Simulation summary

| formula | symmetry | measured | method | result |
|---|---|---|---|---|
| Zn₂Pt₃OsMn₂ | P4/mmm | - | DFT (r2SCAN) | total magnetic moment per atom 0.0 μ_B/atom |
| ZnLaH | P4/mmm | - | DFT (r2SCAN) | density 6.41 g cm⁻³; density of states at the Fermi level 0.339 per eV per atom |
| Co₂GeSe₃ | P2₁ | - | DFT (r2SCAN) | atomic volume 16 Å3/atom |
| AuYGe | P6₃mc | volume 20.52 Å³/atom (diffraction) | DFT (r2SCAN) | atomic volume 21 Å3/atom |
| Mn₄NaO₈ | P4₂/m | - | r2SCAN+U | atomic volume 11 Å3/atom |
| PbGeTe2 | R3m | - | r2SCAN+rVV10 | calculated minimum direct band gap 0.98 eV |
| PbRuGd | P6̄2m | - | DFT (r2SCAN) | maximum magnetic moment on an individual atom 7.13 μ_B; magnetisation μ0M 1.23 T; abs((N_↑ − N_↓)/(N_↑ + N_↓)) at EF 13 % |
| MoNICl2 | P-1 | - | r2SCAN+D4 | atomic volume 27 Å3/atom |